r²SCAN + spin-orbit coupling gives Cd1 Mg6 O8 Zn1 (P4/mmm, No. 123) a S_undoped(900 K) of -331 uV/K. HSE06 predicts that interstitial hydrogen in Ag2 Be1 Ge1 Se4 (I-4, No. 82) has a transition level (-/+) above Ev of 1.27 eV and a transition level (-/+) below Ec of 0.43 eV. r²SCAN shifted to the HSE06 gap predicts that Ag6 Ca1 F12 (P-1, No. 2) has a principal refractive index at 589 nm (axis inclined 24° to c) of 1.31, an index of refraction at 589 nm along a principal axis tilted 16° from b of 1.65 and a 589 nm refractive index along an indicatrix axis inclined at 20° to a of 1.29. GW (G₀W₀@HSE06) gives chalcopyrite CdSnSb₂ a calculated VBM–CBM gap of 0.20 eV. r²SCAN shifted to the HSE06 gap gives In3 O8 Rb3 Rh1 (R-3m, No. 166) a calculated absorption onset energy minus bandgap of 0.54 eV, a direct absorption edge (α = 10 μm⁻¹) of 2.94 eV, a direct-transition absorption coefficient α(589 nm) of 1.9 per μm and an ideal solar cell efficiency for a 0.5 μm thick absorber with direct absorption only of 11.3 %. r²SCAN gives 197Au Mössbauer spectroscopy of Au1 Ni3 Sc4 (R-3m, No. 166) a gold quadrupole splitting Δ of -0.35 mm/s, an electric field gradient Vzz at Au of -3.27 ×10²¹ V/m² and a η of the EFG at Au of 0.00. r²SCAN predicts that 193Ir Mössbauer spectroscopy of Ga2 Ir1 Y2 (C2/m, No. 12) has an iridium quadrupole splitting Δ of -3.26 mm/s, an electric field gradient Vzz at Ir of -20.7 ×10²¹ V/m² and a η of the EFG at Ir of 0.38. r²SCAN predicts that Ca2 Pt2 Si1 (Fdd2, No. 43) has an electric field gradient Vzz at Pt of 34.8 ×10²¹ V/m² and a η of the EFG at Pt of 0.66. r²SCAN gives berlinite (AlPO4) (P3121) (at 600 K) a 100 × τ_4ph⁻¹/τ_total⁻¹ for heat-carrying modes of 9 and a coherences' conductivity κC as a percentage of total lattice thermal conductivity of 25. r²SCAN predicts that BaU2S5 (I4/mcm) has a crystal binding energy relative to isolated atoms of 5.49 eV per atom and a crystallographic density Dx of 6.56 g/cm3. r²SCAN gives 193Ir Mössbauer spectroscopy of B1 Ir2 Rh4 Zr2 (I4/mmm, No. 139) an iridium quadrupole splitting Δ of -1.81 mm/s, an electric field gradient Vzz at Ir of -11.7 ×10²¹ V/m² and a η of the EFG at Ir of 0.00. r²SCAN+rVV10 gives Cl6 Li1 Os1 Rb1 (P312, No. 149) a Li quadrupolar coupling magnitude of 0.017 MHz, an electric field gradient Vzz at Os of -40.4 ×10²¹ V/m², a η of the EFG at Os of 0.00, an Os quadrupolar coupling magnitude of 839 MHz and an Os NQR frequency ν_NQR (highest line) of 420 MHz. r²SCAN gives 197Au Mössbauer spectroscopy of Au4 La2 Zn5 (Fmmm, No. 69) a gold quadrupole splitting Δ of -1.77 mm/s, an electric field gradient Vzz at Au of -16.3 ×10²¹ V/m² and a η of the EFG at Au of 0.40. r²SCAN+rVV10 with HSE06 band edges gives Nb on Mo's site in 2H-MoS2 (P63/mmc) an acceptor level (-/0) below Ec of 1.39 eV. HSE06 + spin-orbit coupling gives GaSb/AlSb₀.₇₅As₀.₂₅, coherently strained to (001)-oriented GaSb a conduction band offset (second layer relative to the first layer) of 0.280 eV. DD-RSH-CAM gives sodium substituting for zinc in Ga1 In1 O4 Zn1 (R3m, No. 160) (remark: further charges may be stable; this method failed its lab check on such levels) a donor level (0/+) above Ev of 1.56 eV and a donor level (0/+) below Ec of 2.91 eV. r²SCAN gives EuAu2 (Imma) an electric field gradient Vzz at Au of 20.5 ×10²¹ V/m² and a η of the EFG at Au of 0.15. revTPSS gives Cs3Sb2Br9 (P-3m1) an atomic volume of 39.8 Å³ per atom. As measured, Cs3Sb2Br9 (P-3m1) has a volume of 37.80 Å³/atom (diffraction). HSE06 + spin-orbit coupling gives valence-band holes in Cu1 In1 Se4 Zn2 (I-42m, No. 121) a Seebeck coefficient α for a doping density of 1e+18/cm³ at 900 K of 693 uV/K, a Seebeck coefficient α for a doping density of 1e+19/cm³ at 900 K of 496 uV/K, a Seebeck coefficient α for a doping density of 1e+20/cm³ at 900 K of 304 uV/K and a Seebeck coefficient α for a doping density of 1e+21/cm³ at 900 K of 144 uV/K. r²SCAN + spin-orbit coupling gives La1 Ni12 (I4/mmm, No. 139) an orbital moment of La for c-axis magnetisation of -0.011 μ_B and an orbital moment of La for a-axis magnetisation of -0.010 μ_B. r²SCAN+rVV10 shifted to the HSE06 gap predicts that C₁₄H₁₈N₄O₄S₂ (P-1, No. 2) has a νd of 9.2. r²SCAN gives In3 Pt4 Sc1 (I4/mmm, No. 139) an electric field gradient Vzz at Pt of 0.84 ×10²¹ V/m² and a η of the EFG at Pt of 0.37. r²SCAN+rVV10 gives Pb1 Po4 Sb2 (R-3m, No. 166) a DOS at EF with SOC of 0.014 per eV per atom. r²SCAN shifted to the HSE06 gap gives BaCa2RhO5 (Immm) a calculated absorption onset energy minus bandgap of 0.08 eV and a direct-transition absorption coefficient α(589 nm) of 43 per μm.